DFT results

At the r²SCAN level, Ba2HfSTe2Se [Immm] shows a volume of 32.6 Å³/atom.

According to PET-OMat-S (machine-learned potential), Ru5Pd2Si2Ge2 [P3m1] has a volume of 15.0 Å³/atom.

According to r²SCAN, ZnPb3O4 [Amm2] (remark: doubtful: two programs disagree under PBEsol) has a volume of 19.4 Å³/atom.

According to MACE-MPA-0 (machine-learned potential), Ti2Si2O7 [C2/m] has a volume of 11.3 Å³/atom.

At the GGA-PBEsol level, Ir3Rh3Pt2Al8 [Fmm2] (Fmm2 order with 43% unlike pairs) shows a volume of 13.5 Å³/atom.

According to SevenNet-0 (machine-learned potential), Li5MnPt6 [Immm] (remark: not the ground state) has a volume of 14.2 Å³/atom.

At the GGA-PBEsol level, MoSb2 [Pnnm] shows a volume of 23.0 Å³/atom.

At the r²SCAN level, Zn2MnO3 [P-3m1] shows a volume of 10.2 Å³/atom.

According to r²SCAN, In3GaAl3P7 [R3m] has a volume of 22.6 Å³/atom.

According to PET-OMat-S (machine-learned potential), L12 Fe3Ga [Pm-3m] (-0.75% uniaxial strain along [111]) has a volume of 12.1 Å³/atom. Experiment gives unstrained Fe3Ga (Pm-3m) a volume of 12.67 Å³/atom (diffraction).

At the HSE06+D3(BJ) level, LiH4PCO3 [P21/c] shows a volume of 9.6 Å³/atom. As measured, it has a volume of 9.95 Å³/atom (85 K, diffraction).

At the HSE06+D3 level, C4H10N2O2 [Pnma] (+1.6% biaxial strain in the (100) plane) shows a volume of 9.6 Å³/atom. In experiments on unstrained C4H10N2O2 (Pnma), the volume is 10.03 Å³/atom (293 K, diffraction).

At the PET-OMat-S (machine-learned potential) level, Ru3CoPt2Ni2 [Pmmm] shows a volume of 13.2 Å³/atom.

According to r²SCAN, CaCdMn8As4 [P2/m] (remark: doubtful: the cells may be in different spin or electronic states, so their differences needn't come from the stated change) has a volume of 18.7 Å³/atom.

According to PET-OMat-S (machine-learned potential), Heusler Co2FeSi (ε_[111] = -1.5%, uniaxial) has a volume of 11.0 Å³/atom.

At the LDA level, CrAl [Fd-3m] (+1.5% biaxial strain in the (110) plane) shows a volume of 12.3 Å³/atom.

At the r²SCAN level, TaCo6Ti5 [Cmmm] shows a volume of 13.5 Å³/atom.

According to N12, LiHF2 [R-3m] has a volume of 8.2 Å³/atom.

At the GGA-PBEsol level, Cu2HfSSe2 [C2/m] (ε_[010] = -2.4%, uniaxial) shows a volume of 19.3 Å³/atom.

At the r2SCAN+rVV10 level, MoTlOCl4 [C2] shows a volume of 23.4 Å³/atom.

According to MACE-MPA-0 (machine-learned potential), Hg3ZnTe4 [Fmm2] has a volume of 35.1 Å³/atom.

At the r²SCAN level, La3Pd4Cu4 [Immm] (ε_[100] = +1%, uniaxial) shows a volume of 19.5 Å³/atom.

At the r²SCAN level, MgGaAlSe3Te [P1] shows a volume of 27.4 Å³/atom.

At the PET-OMat-S (machine-learned potential) level, Cs2NaCrI6 [P-3m1] shows a volume of 46.6 Å³/atom.

At the HSE level, AgGaS2 [P3m1] (ε_[11-20] = -1.5%, uniaxial) shows a volume of 19.8 Å³/atom. In the lab, unstrained AgGaS2 (I-42d) shows a volume of 21.15 Å³/atom (diffraction).

According to EAM (force field), Fe5Ni6Al [Immm] has a volume of 11.7 Å³/atom.

At the r2SCAN+D3(BJ) level, C4H9NO2Se [P-1] (-1% uniaxial strain along [010]) shows a volume of 8.8 Å³/atom.

According to SevenNet-l3i5 (machine-learned potential), AgFe2SbTe4 [C2] (remark: doubtful: it relaxed to a cell whose proportions differ from the given one's by over 8%) has a volume of 28.0 Å³/atom.

According to SevenNet-0 (machine-learned potential), Rb2ZnF2I2 [I4/mmm] has a volume of 29.2 Å³/atom.

According to GGA-PBEsol, La4GeSi3 [Pmm2] (ε_biax = +1.5% in the (001) plane) has a volume of 25.6 Å³/atom.

At the MACE-MPA-0 (machine-learned potential) level, BaZrPbO5 [C2/c] (ε_biax = +0.5% in the (100) plane) shows a volume of 17.5 Å³/atom.

According to HSE12, SrCuZnGe2 [I-4m2] has a volume of 19.4 Å³/atom.